Computed values

WNi6Zn [P4/mmm, no. 123], -1% equibiaxial strain in (001) / PET-OMat-S (machine-learned potential) / lowest ω_opt(Γ) (< 0 if imaginary) 126.8 cm^-1
cubic TiAl3, applied [110]–[001] shear of +3% / PBEsol / density of states within about 0.2 eV of the Fermi energy 0.591 states/eV per atom / mean magnitude of the group velocity on the Fermi surface 5.145 10⁵ m/s / elastic strain energy 3.621 meV atom⁻¹ / shearing stress 2.541 GPa
ZrSSe [P21/m], -0.75% biaxial strain in the (100) plane / HSE06+D3 / calculated band gap Eg 1.22 eV [expt.: ZrSSe (P-3m1): band gap = 1.46 eV (single crystal, n-type, approximate)]
InGaSc2N4 [R3m, no. 160] / MS0 / average volume per atom 14.1 Å³ per atom
metacinnabar (HgS) / PBEsol / lattice parameter a 5.889 Å / ρ_calc 7.566 g/cm^3 / average nearest-neighbour interatomic distance 2.550 Å / d_min(Hg–first shell) 2.550 Å / d_max from Hg to its first coordination shell 2.550 Å [expt.: a = 5.85 Å (zincblende, 300 K), density = 7.712 g/cm³ (sphalerite, 298 K, X-ray density)]
K4Na2PBi [P-6m2] / WC / average volume per atom 34.4 Å³ per atom
Ba2SrCaS4 [P2/m, no. 10], [100] axis strained uniaxially by +2.25% / PBEsol / elastic strain energy 2.828 meV atom⁻¹ / uniaxial normal stress (compression negative) 1.451 GPa
MgCd2ZnSO3 [Pm], +1.6% uniaxial strain along [010], other dimensions held / r2SCAN (remark: without LO-TO splitting) / highest optical phonon frequency at Γ 522 cm^-1
Sc4Zn3Mg [R-3m] / HSE06 / calculated band gap Eg 0.00 eV
FeAuF6 [R-3, no. 148], +1.6% biaxial strain in (10-10), no Poisson relaxation / PBEsol / lowest ω_opt(Γ) (< 0 if imaginary) 57.29 cm^-1
YFe2Ga2C [P4/mmm, no. 123] / optB88-vdW / average volume per atom 13.7 Å³ per atom
Cs3OI [Pm-3m, no. 221] / r2SCAN / average volume per atom 40.9 Å³ per atom
TiPtNiZn [I-4m2, no. 119] / PBEsol / incompressibility 198 GPa
Y2TeSeF2 [C2/m], +1% biaxial strain in the (010) plane / DD-RSH-CAM / calculated minimum direct band gap 1.942 eV
Ca2SiAl [Cmcm, no. 63] / HSE06 / calculated band gap Eg 0.00 eV
PdPt3S8 [P-3m1, no. 164] / SCAN+rVV10 / formation enthalpy -0.53 eV/atom
Co2N [Pnnm, no. 58] / PET-OMAD-S (machine-learned potential) / average volume per atom 8.8 Å³ per atom [expt.: volume = 9.52 Å³/atom (diffraction)]
Sc2Co4BCSi2 [Amm2, no. 38] / HSE06 / formation enthalpy -0.39 eV/atom
La2Rh [P-3m1] / rev-vdW-DF2 / density of states within about 0.2 eV of the Fermi energy 1.151 states/eV per atom / mean magnitude of the group velocity on the Fermi surface 3.399 10⁵ m/s
BaFeRuO6 [P312, no. 149] / r2SCAN / formation enthalpy -1.67 eV/atom
ordered Ge0.375Si0.625 [R3m, no. 160], using the Sn3Si5 cell parameters / r2SCAN / lowest ω_opt(Γ) (< 0 if imaginary) 72.07 cm^-1
β-RbSiH3 / r2SCAN / lattice parameter a 4.937 Å / cell length b 5.509 Å / unit cell dimension c 7.098 Å / ρ_calc 2.122 g/cm^3 / average nearest-neighbour interatomic distance 1.817 Å / angle between the a and c axes of the conventional cell 109.1 degrees
GaGe2Sb [I-42d], at 4.5 GPa / r²SCAN+D3(BJ)-ATM+SOC / calculated band gap Eg 0.20 eV
Nb2CoNi5 [C222, no. 21] / PBEsol / incompressibility 238 GPa